Calculated properties

[r2SCAN] hexagonal TaUC2 in P6_3/mmc, No. 194: bulk modulus B = 238 GPa
[r2SCAN+U] cubic TiLu3O6 in Ia-3, No. 206 (remark: the magnetic order is undecided): net magnetic moment μ = 0.10 μB/atom
[r2SCAN+rVV10] NaHg2GaTe4 in I-42m: calculated E_g^dir = 0.46 eV
[r2SCAN] orthorhombic Zn3Ni8GeSi12 in Imm2, No. 44: elongation of the equilibrium morphology = 1, flatness of the Wulff construction = 1, weighted surface energy of the Wulff shape = 1.41 J m-2, energy of formation for a particle 5 nanometres in size = -0.186 eV atom⁻¹, equilibrium morphology sphericity = 0.93
[HSE06] orthorhombic ordered GeSe0.5S0.5 in Pmn2_1, No. 31: calculated E_g^dir = 1.61 eV, calculated band gap with SOC = 1.49 eV; vs experiment: GeSe0.5S0.5 (alloy, Pnma): smallest direct gap 1.38 eV (polarised absorption and photoreflectance), band gap 1.38 eV (polarised absorption and photoreflectance)
[r2SCAN] FeRuSi2 in P21: E_form = -0.45 eV atom⁻¹
[r2SCAN] cubic Mg23Nd6 in Fm-3m, No. 225: crystal density = 3.16 g/cc, decomposition energy ΔE_d (compound minus competing phases) = 24 meV atom⁻¹, density of states at the Fermi energy = 0.68 per eV per atom
[HSE06] cubic AgNa7Te4 in P-43m, No. 215: calculated VBM–CBM gap = 2.44 eV
[DD-RSH-CAM] geikielite (magnesium titanate): calculated DD-RSH-CAM E_g(min. direct) − E_g(fundamental) = 0.02 eV
[r2SCAN+rVV10] monoclinic silver telluride: bulk modulus B = 60 GPa; vs experiment: bulk modulus 66.48 GPa (monoclinic beta-Ag2Te, powder, 300 K, high-pressure XRD)
[r2SCAN0] tetragonal SrO2 (strontium peroxide) in I4/mmm, No. 139: net magnetic moment μ = 0.00 μB/atom
[r2SCAN] Fe3Se4 in Fd-3m: volume per atom = 20.2 A^3/atom; vs experiment: Fe3Se4 (C2/m): volume 17.70 Å³/atom (diffraction)
[r2SCAN] RbCu6O8 in Pmmm: E_form = -0.79 eV atom⁻¹
[r2SCAN+rVV10] tetragonal GdLa2KO4I2 in P4/mmm, No. 123 (remark: the magnetic order is undecided): largest atomic magnetic moment = 6.91 μB, spontaneous magnetization = 0.35 T, energy gain of the FM state over the most stable alternative spin configuration = 0.0 meV per magnetic atom
[r2SCAN+U] triclinic Ni4OF6 in P-1, No. 2: volume per atom = 11.1 A^3/atom
[r2SCANh] rhombohedral BiGa24In8P31 in R3m, No. 160: calculated VBM–CBM gap = 1.85 eV